Simulation summary

Hg2MgSeTe2 (space group P3m1); WC; mean atomic volume 32 Å³ per atom
ordered Mg₀.₆Cd₀.₂Zn₀.₂Se₀.₂Te₀.₈ (space group Cm, #8); DFT (r2SCAN); mean atomic volume 31 Å³ per atom
InGa₆P₄As₃ (space group R3m, #160); DFT (r2SCAN); mean atomic volume 22 Å³ per atom
Ge₂CuS₃ (space group P-3m1, #164); WC; mean atomic volume 17 Å³ per atom
HfNbCS (space group P-6m2, #187); DFT (PBEsol); mean atomic volume 14 Å³ per atom
ordered In₀.₇₅Ga₀.₂₅VO₄ (space group C2, #5); hybrid DFT (HSE06); mean atomic volume 11 Å³ per atom
C₆H₁₆CoN₁₀O₈ (space group P-1, #2), +3.6% isotropic strain within the (001) plane; PET-OMat-S+D3(BJ) (machine-learned potential); mean atomic volume 9 Å³ per atom [experiment: unstrained C6H16CoN10O8 (P-1): volume = 8.76 Å³/atom (193 K, diffraction)]
Se (space group Cmme, #67), pressurized to 1.5 GPa; rVV10; mean atomic volume 28 Å³ per atom [experiment: Se (P21/c) at ambient pressure: volume = 29.81 Å³/atom (299 K, diffraction)]
Fe₂B (space group I4/mcm, #140), pressurized to 3 GPa; DFT (PBEsol); mean atomic volume 9 Å³ per atom [experiment: Fe2B (I4/mcm) at ambient pressure: volume = 9.24 Å³/atom (diffraction)]
In₂Pb (space group Fm-3m, #225); PET-MAD-S 1.6 (machine-learned potential); mean atomic volume 33 Å³ per atom
Au₂Pb (space group Fd-3m, #227), -1.5% isotropic strain within the (001) plane; PET-OMat-S (machine-learned potential); mean atomic volume 22 Å³ per atom [experiment: unstrained Au2Pb (Fd-3m): volume = 20.75 Å³/atom (diffraction)]
Sn₃SeTe₂ (space group C2/c, #15), -0.8% isotropic strain within the (001) plane; PET-OMAD-S (machine-learned potential); mean atomic volume 29 Å³ per atom